| formula | symmetry | theory | result | measured |
|---|---|---|---|---|
| M'-type yttrium orthotantalate | - | HSE06 hybrid DFT | a-axis length 5.106 Å; unit-cell edge length b 5.478 Å; unit cell dimension c 5.288 Å; beta 96.44 ° | a = 5.11, c = 5.292 Å (XRD, on the paper's own axes) |
| orthorhombic chromous chloride | Pnnm, no. 58 | revTPSS | a-axis length 6.160 Å; unit-cell edge length b 6.688 Å; unit cell dimension c 3.424 Å | a = 6.621, b = 5.957, c = 3.48 Å (diffraction, on the paper's own axes) |
| chalcopyrite copper iron disulfide | - | rev-vdW-DF2 | a-axis length 5.227 Å; unit cell dimension c 10.305 Å | a = 5.28, c = 10.409 Å (tetragonal) |
| rock-salt calcium monoselenide | Fm-3m, no. 225 | optB88-vdW | a-axis length 5.918 Å | a = 5.92 Å (cF8) |
| orthorhombic Ga2Ru | Fddd, no. 70 | vdW-DF2 | a-axis length 4.972 Å; unit-cell edge length b 8.661 Å; unit cell dimension c 8.894 Å | a = 8.19, c = 8.712 Å (orthorhombic TiSi2 type, ceramic, powder XRD, on the paper's own axes) |
| manganese germanium phosphide chalcopyrite | - | r2SCAN meta-GGA | a-axis length 5.579 Å; unit cell dimension c 10.599 Å | - |
| rhombohedral thallium arsenic selenide | R3m, no. 160 | HSE06 hybrid DFT | a-axis length 10.165 Å; unit cell dimension c 7.243 Å | a = 9.8, c = 7.08 Å |
| greenockite (cadmium(II) sulfide) | - | PBE+D3 | a-axis length 4.144 Å; unit cell dimension c 6.744 Å | a = 4.136, c = 6.713 Å (hexagonal) |